We ran DFT-LDA on PdO2F5 (P1) (-2.4% uniaxial strain along [001]) and found that its theoretical Eg is 0.00 eV.
We ran r²SCAN on trigonal Pb5ZnS3Te3 (P3m1) and found that its theoretical direct band gap is 1.176 eV.
When LaHfSbO6 (P312) is calculated with PBEsol0, the theoretical direct band gap is 5.862 eV and the median of the energy distribution of optical transitions is 11.45 eV.
When orthorhombic carbon dioxide (Pbcn) (P = 1 GPa) is calculated with DFT-LDA, the hole conductivity effective mass (directional harmonic mean) is 2.224 m_0.
We ran r²SCAN on orthorhombic Sc2AgZn (Pmma) ((001)-plane biaxial strain: +0.5%) and found that its lattice constant a is 4.807 Å, its b is 3.375 Å, its lattice constant c is 9.557 Å, its mass per unit volume is 5.636 g/cc, its ⟨dNN⟩ is 2.893 Å and its distance from zinc to the closest atom in its first coordination shell is 2.860 Å.
We ran DFT-LDA on HfTiV2Ge2 (Cmcm) and found that its DOS near EF (about ±0.4 eV) is 0.656 states/eV per atom.
We ran r2SCAN+SOC on orthorhombic Y4Al5Zn (Amm2) (uniaxial strain ε = +0.5% along [100]) and found that its DOS near EF (about ±0.2 eV) is 0.721 states/eV per atom.
When orthorhombic MgCdPt4Ga2 (Cmmm) is calculated with r2SCAN+rVV10, the V/N is 15.3 Å3/atom.
When Pb5SnS3Te3 (P3m1) (-1.2% uniaxial strain along [0001]) is calculated with GGA-PBEsol (remark: doubtful: the gap is so narrow that the bands may be inverted), the electron effective mass m* is 0.12 m_0.
As measured, Ba2ZnBi2 (Ibam) has a = 7.28, b = 14.325, c = 7.089 Å (200 K, diffraction, on the paper's own axes). We ran HSE on orthorhombic Ba2ZnBi2 (Ibam) (uniaxial strain ε = -2.4% along [010]) and found that its lattice constant a is 7.406 Å, its b is 14.11 Å, its lattice constant c is 7.163 Å, its mass per unit volume is 6.727 g/cc, its ⟨dNN⟩ is 3.076 Å and its distance from barium to the closest atom in its first coordination shell is 3.408 Å.
We ran r²SCAN on monoclinic Sn5CdTe6 (C2/m) (uniaxial strain ε = +3% along [010]) and found that its E(ε) − E(0) is 4.297 meV per atom and its σ_uniaxial (tensile > 0) is 1.489 GPa.
We ran rVV10 on tetragonal C6H8FNS2 (P4_1) and found that its frequency of the lowest Γ-point optical mode (negative values denote imaginary frequencies) is 37.95 cm⁻¹.